When CsBrF6 (R-3) is measured, the volume is 17.48 Å³/atom (diffraction). CsBrF6 in R-3m was studied in PET-MAD-S 1.6 (machine-learned potential), where its volume equals 18.5 Å³/atom.
tetragonal SrMo$_{2}$Si$_{2}$C in P4/mmm, No. 123 was studied in DFT (PBEsol), where its volume equals 16.2 Å³/atom.
Within TPSS, tetragonal CoRh$_{2}$Pt in I-4m2, No. 119 is found to have a net magnetic moment μ of 0.61 Bohr magnetons per atom.
Mn5Fe3N2 in I4/mmm was studied in DFT (PBEsol) (remark: doubtful), where its net magnetic moment μ equals 0.54 Bohr magnetons per atom.
monoclinic Sn$_{2}$GeSi in C2, No. 5 was studied in DFT (PBEsol), where its bulk elastic modulus equals 57 GPa.
triclinic BaAu$_{2}$SiTe$_{3}$Se in P1, No. 1 (-1.6% uniaxial deformation along [100]) was studied in DFT (r2SCAN) (remark: without LO-TO splitting), where its top zone-centre optical mode equals 386 cm^-1.
NaAgGa2Te4 in I-4 (-1.5% biaxial strain in the (001) plane) was studied in DFT (r2SCAN), where its E(ε) − E(0) equals 1.387 meV atom⁻¹ and its mean in-plane normal stress in the tension-positive convention equals -0.467 GPa.
rhombohedral Rb$_{3}$YCl$_{6}$ in R-3, No. 148 was studied in DFT (PBEsol), where its formation energy per atom equals -2.19 eV atom⁻¹.
MoCoRh5Al in Pmmm was studied in hybrid DFT (HSE06), where its volume equals 13.2 Å³/atom.
Within MS-B86bl, trigonal SrIr$_{2}$O$_{6}$ in P-31m, No. 162 is found to have a density of states N(E) averaged over approximately E$_{F}$ ± 0.2 eV of 0.570 states/eV per atom, a spin polarisation near the Fermi level of 39.17 % and a maximum local spin moment of 0.545 μ_B.
Within HISS+SOC, orthorhombic Na$_{2}$HgSiS$_{2}$Se$_{2}$ in Fmm2, No. 42 is found to have a calculated bandgap of 2.17 eV.
Experiment gives SnSe (B29, Pnma) a band gap of 0.88 eV. Within HISS, hexagonal SnSe in P6$_{3}$mc, No. 186 is found to have a calculated bandgap of 0.37 eV.
orthorhombic Rb$_{4}$AlGa$_{3}$Si$_{2}$Ge$_{2}$ in Imm2, No. 44 was studied in hybrid DFT (HSE06) (remark: doubtful: the k-mesh, or the interpolation on it, may be too coarse), where its calculated bandgap equals 0.55 eV.
Within hybrid DFT (HSE06), cubic Co$_{7}$Ga in Fm-3m, No. 225 (remark: without LO-TO splitting) is found to have a top zone-centre optical mode of 314 cm^-1.
Within DFT (r2SCAN), rhombohedral CsK$_{2}$Au$_{3}$Bi$_{2}$ in R-3m, No. 166 is found to have a volume of 33.2 Å³/atom.
Within hybrid DFT (HSE06), monoclinic HgSn$_{2}$ZnTe$_{4}$ in C2/m, No. 12 is found to have a density of states N(E) averaged over approximately E$_{F}$ ± 0.2 eV of 0.318 states/eV per atom.
Within DFT (PBEsol), monoclinic Mg$_{2}$Hg$_{4}$Se$_{5}$S in Cm, No. 8 (remark: without LO-TO splitting) is found to have a top zone-centre optical mode of 336 cm^-1.
Within DFT (PBEsol), cubic Cs$_{2}$NaTlF$_{6}$ in Fm-3m, No. 225 is found to have a volume of 18.2 Å³/atom.
monoclinic K$_{2}$WO$_{2}$F$_{4}$ in C2/m, No. 12 was studied in DFT (PBEsol) (remark: without LO-TO splitting), where its top zone-centre optical mode equals 853 cm^-1.
VAg2 in Cmcm was studied in DFT (PBEsol) (remark: not the ground state), where its net magnetic moment μ equals 0.57 Bohr magnetons per atom.
tetragonal AgIn$_{2}$Au in I4mm, No. 107 was studied in HISS, where its calculated bandgap equals 0.00 eV.
orthorhombic TiWPtAl$_{3}$ in Amm2, No. 38 was studied in DFT (r2SCAN), where its formation energy per atom equals -0.52 eV atom⁻¹.
Within SevenNet-0 (machine-learned potential), Zr2TiCu in P4/mmm (+2% biaxial strain in the (100) plane) (remark: without LO-TO splitting) is found to have a top zone-centre optical mode of 157 cm^-1.
monoclinic TlInSe$_{2}$O$_{6}$F$_{2}$ in Pm, No. 6 was studied in DFT (LDA), where its formation energy per atom equals -1.29 eV atom⁻¹.
Within hybrid DFT (HSE06), cubic BaPt$_{4}$Zn in F-43m, No. 216 (remark: without LO-TO splitting) is found to have a top zone-centre optical mode of 208 cm^-1.
tetragonal BaAu$_{2}$Sn$_{2}$ in I4/mmm, No. 139 (keeping the BaAu$_{2}$Ga$_{2}$ lattice) was studied in PET-OMAD-S (machine-learned potential) (remark: without LO-TO splitting), where its top zone-centre optical mode equals 194 cm^-1.
Within PBEsol+DMFT, tetragonal YNiSiN in P4/nmm, No. 129 (keeping the LaNiSiN lattice) is found to have a max. long-lived d moment (PM state) of 0.076 μ_B, a maximum equal-time d-shell moment of 0.994 μ_B and an effective mass enhancement of 1.164.
Cu2SiSe3 in Imm2 was studied in DFT (LDA), where its density of states N(E) averaged over approximately E$_{F}$ ± 0.2 eV equals 0.098 states/eV per atom.
Within DFT (PBEsol), tetragonal HfRh$_{2}$Fe in P4/mmm, No. 123 (remark: not the ground state) is found to have a net magnetic moment μ of 0.84 Bohr magnetons per atom.
Within hybrid DFT (HSE06), tetragonal In$_{2}$GaAlAs$_{4}$ in P-4m2, No. 115 is found to have a calculated lowest direct band-gap energy E$_{dir}$ of 1.121 eV.
Sr3MgAg2 in P4/mmm was studied in hybrid DFT (HSE06) (remark: without LO-TO splitting), where its top zone-centre optical mode equals 158 cm^-1.
RbCeS2 in R-3m (-1.2% uniaxial strain along [1-100]) was studied in PBEsol+SOC, where its net magnetic moment μ equals 0.24 Bohr magnetons per atom.